* CrSiTe3 (R-3), sheet, 2 layers: PBE+D3(BJ) mean electron effective mass 0.61 electron masses
* skippenite (Bi₂Se₂Te): PBE (remark: doubtful: it includes the strain energy of another functional's geometry) formation energy -0.30 eV per atom [experimental value: formation enthalpy = -128 kJ/mol, or -0.265 eV/atom]
* (010)-oriented Al1 Ga5 P6 surface (Cm), film 11.5 angstroms in thickness: PBE theoretical band gap 1.11 eV
* Hf2 Se3 Te1 (P-3m1): r2SCAN+rVV10 density of states within about 0.4 eV of the Fermi level 0.140 states/eV per atom
* C3 Ge1 Si4 (P-4m2), Fᵢ⁰, vs. pure elements, 32 atoms/cell: LDA formation energy -2.27 eV
* Si5 Sn3 (Pm): r2SCAN formation energy 0.14 eV per atom
* (10-10)-oriented Co1 Cu1 surface (P6₃/mmc), film 6.4 angstroms in thickness: PBEsol net magnetic moment 0.82 μB per atom
* (110)-oriented cubic LuH₂ surface, film 5.3 angstroms in thickness: PBEsol density of states within about 0.2 eV of the Fermi level 0.306 states/eV per atom
* InAlP2 (R3m), (11-20) surface, 8.0 Å film: LDA ionization potential 5.66 eV
* As1 Br1 Mo1, Cl_Br in a sheet, 1/12 substitution: PBEsol lattice constant a 3.234 Å, height between the outermost atoms 3.575 Å, mean distance from the doped site to its 3 nearest neighbours 2.413 Å, change in area per atom -0.499 %
* Ba4 Hf3 S12 Zr1 (P-1): r2SCAN theoretical band gap 1.50 eV
* In4GaSb5 (R3m), (11-20) surface, 7.0 Å film: r2SCAN electron affinity 4.33 eV
* Bi1 Sb3 Se3 Te3 (Pm), 2D sheet, 3 ML: HSE06@PBE theoretical smallest direct gap 0.318 eV
* Al3GaN4 (P63mc): PBE0@PBE theoretical band gap 5.55 eV [experimental value: Al0.75Ga0.25N (alloy, wurtzite, P63mc): band gap = 5.25 eV (film, 300 K, deep-UV photoluminescence)]
* Hf3 S1 Se7 Ta1 (Cm), 2D sheet, 1L: PBE+D3(BJ) mean distance to the nearest neighbour 2.587 Å, height between the outermost atoms 3.254 Å, lattice constant a 6.303 Å, lattice constant b 7.261 Å
* (100)-oriented Mo1 N2 W1 surface (Imm2), film 7.2 angstroms in thickness: PBE mean distance to the nearest neighbour 2.124 Å, distance between the film's outermost nuclei 5.608 Å, shortest distance between two atoms 2.067 Å
* Ga3 N1 P2 (Cmc2₁): PET-OMat-S (machine-learned potential) formation energy -0.36 eV per atom
* HfTiSSe3 (P3m1), neutral Ti interstitial, 24-atom cell, from the pure elements: PET-MAD-S 1.6 (machine-learned potential) (remark: doubtful: it includes the strain energy of another functional's geometry) formation energy -1.95 eV
* Cd2 Mg1 Te10 Zn7 (Pm): LDA mean electron effective mass 0.08 electron masses
* CoCl2, sheet: r2SCAN electron affinity 5.30 eV
* Co3 Fe1 Ni3 Pt1 (Pmm2), Ir_Co (site 2 of 2), x_Ir = 8.33%: LDA density of states within about 0.4 eV of the Fermi level 1.234 states/eV per atom, spin polarisation near the Fermi level -40.66 %, net spin moment of the cell 37.19 μB, largest spin moment on one atom 2.631 μB
* Sb1 Sn1 Ta6 (Pm-3): PBE (remark: doubtful) density of states within about 0.4 eV of the Fermi level 0.688 states/eV per atom
* NbSnS3Se (P3m1): PBE+D3(BJ) lattice constant a 3.531 Å, lattice constant c 11.84 Å
* Al2 P1 Sb1 (P-4m2), Va_P⁰, 32-atom host supercell: PBE0 net spin moment of the cell 1 μB, largest spin moment on one atom 0.049 μB